First-principles data

As measured, Pb4(BO3)2(SO4) (P21/c) has a band gap of 4.03 eV (monoclinic). We ran HSE06 with spin-orbit coupling on Pb4(BO3)2(SO4) (P21/c) (on the r2SCAN structure) and found that its calculated smallest direct gap is 4.13 eV.
Experiment gives B3CsO5 (P212121) an optical gap of 7.42 eV (absorption edge). When B3CsO5 (P2_12_12_1) is calculated with BEEF-vdW, the calculated smallest direct gap is 5.36 eV.
When CsS2Sb (P2_1/c) (cell and ions relaxed in r2SCAN+rVV10) is calculated with TASK, the calculated smallest direct gap is 2.92 eV.
Experiment gives AgBiP2Se6 (R-3) a smallest direct gap of 1.67 eV (20 K, micro-thermoreflectance). We ran RPBE on AgBiP2Se6 (R-3) (remark: it relaxed far from the starting structure) and found that its calculated smallest direct gap is 1.57 eV.
We ran B3LYP on ilmenite-type CoO3Ti (structure optimized with r2SCAN+U) and found that its calculated smallest direct gap is 3.83 eV.
In experiments on GaTe (C2/m), the band gap is 1.8 eV (layered, 0 K). We ran TASK on monoclinic GaTe (C2/m) (on the r2SCAN+rVV10 structure) and found that its calculated smallest direct gap is 1.84 eV.
In experiments on CuFeS2 (I-42d), the smallest direct gap is 0.76 eV (film, spectroscopic ellipsometry). When chalcopyrite CuFeS2 (r2SCAN-optimized structure) is calculated with PBE0, the calculated smallest direct gap is 2.39 eV.
Experimentally, Ba2YInSe5 (Cmc21) has a band gap of 2.31 eV (powder, diffuse reflectance). When Ba2YInSe5 (Cmc21) is calculated with BLYP, the calculated smallest direct gap is 1.13 eV.